{"formula": "Ba2AuP", "sg": "R-3m", "xc": "DFT-PBEsol", "elastic constant C33 [GPa]": 34.51, "elastic constant C44 [GPa]": 22.53, "Poisson's ratio (Hill average)": 0.286, "longitudinal speed of sound in a polycrystal [km/s]": 2.881, "transverse speed of sound in a polycrystal [km/s]": 1.576, "elastic Debye temperature [K]": 160.4}
{"formula": "zinc-blende aluminium arsenide", "xc": "optB88-vdW", "computed band gap [eV]": 1.57, "experiment": "band gap 2.1 eV (zinc blende, photoresponse of surface barrier contact)"}
{"formula": "NaScIn2Cl6", "sg": "R3", "xc": "DFT-PBEsol", "remark": "without LO-TO splitting", "top optical phonon [cm⁻¹]": 289}
{"formula": "ordered ScAl0.5Ga0.5", "sg": "P4/mmm", "xc": "DFT-PBEsol", "energy of formation [eV per atom]": -0.54}
{"formula": "BaZnGa3", "sg": "I4mm", "xc": "hybrid DFT (HSE06)", "computed band gap [eV]": 0.00}
{"formula": "HfRuVN3", "sg": "Imm2", "case": "at the lattice parameters of HfTiVN3", "xc": "DFT (r2SCAN)", "density of states within about 0.2 eV of the Fermi level [states/eV per atom]": 0.560, "spin polarisation near the Fermi level [%]": 92.19, "largest spin moment on one atom [μB]": 1.804}
{"formula": "MgGaAlS3Te", "sg": "P1", "xc": "LAK", "energy of formation [eV per atom]": -1.11}
{"formula": "GaB3As3Sb", "sg": "Cm", "xc": "DFT (r2SCAN)", "lowest optical phonon at the zone centre (negative if imaginary) [cm⁻¹]": 35.22}
{"formula": "brannerite-type copper(II) metavanadate", "sg": "C2/m", "xc": "DFT (r2SCAN)", "remark": "doubtful: the cells may differ in a second way, such as a distortion that only some of them made, so their differences needn't come from the stated change", "volume [Å³ per atom]": 11.0}
{"formula": "Ir2InPb", "sg": "P4/mmm", "xc": "DFT-PBEsol", "lowest optical phonon at the zone centre (negative if imaginary) [cm⁻¹]": 64.38}
{"formula": "Au3VSe4", "sg": "P-43m", "xc": "WC", "volume [Å³ per atom]": 26.8}
{"formula": "OsSb4", "sg": "C222_1", "xc": "PET-OMat-S (machine-learned potential)", "bulk modulus [GPa]": 84}
{"formula": "IrPdCuGa", "sg": "F-43m", "case": "at a pressure of 5 GPa", "xc": "PET-OMat-S (machine-learned potential)", "lowest optical phonon at the zone centre (negative if imaginary) [cm⁻¹]": 150.4}
{"formula": "barium gallate", "sg": "Fd-3m", "xc": "r2SCAN+D4", "static permittivity": 14.9}
{"formula": "ScAgSSe", "sg": "Cm", "case": "-3% (010) biaxial strain", "xc": "DFT-PBEsol", "remark": "without LO-TO splitting", "top optical phonon [cm⁻¹]": 313}
{"formula": "ordered Ba0.25Sr0.75O", "sg": "Pm-3m", "case": "at a pressure of 8 GPa", "xc": "DFT-PBEsol", "volume [Å³ per atom]": 16.6}
{"formula": "LaSc2In", "sg": "P4/mmm", "case": "at the lattice parameters of LaY2In", "xc": "hybrid DFT (HSE06)", "density of states within about 0.2 eV of the Fermi level [states/eV per atom]": 0.923, "mean Fermi velocity [10⁵ m/s]": 2.779}
{"formula": "Ba3Sn2O7", "sg": "Cmmm", "case": "+1% biaxial strain in the (001) plane", "xc": "DFT-PBEsol", "static permittivity": 28.6}
{"formula": "Pb3ZnS4", "sg": "P4/mmm", "xc": "optB88-vdW", "computed smallest direct gap [eV]": 0.386}
{"formula": "SiSSe", "sg": "Ima2", "xc": "rVV10", "remark": "doubtful: it relaxed to a cell whose proportions differ from the given one's by over 8%", "lowest optical phonon at the zone centre (negative if imaginary) [cm⁻¹]": 66.02}
{"formula": "Sc3N2", "sg": "P-3m1", "xc": "hybrid DFT (HSE06)", "volume [Å³ per atom]": 14.0}
{"formula": "MgCdSe2", "sg": "P4/mmm", "xc": "HSEsol", "lowest optical phonon at the zone centre (negative if imaginary) [cm⁻¹]": 53.33}
{"formula": "ordered Cd0.5Hg0.5SnSe", "sg": "Pm", "xc": "MACE-MPA-0 (machine-learned potential)", "volume [Å³ per atom]": 29.7}
{"formula": "Mg2Zn4S3Te3", "sg": "P3m1", "xc": "DFT (r2SCAN)", "volume [Å³ per atom]": 25.2}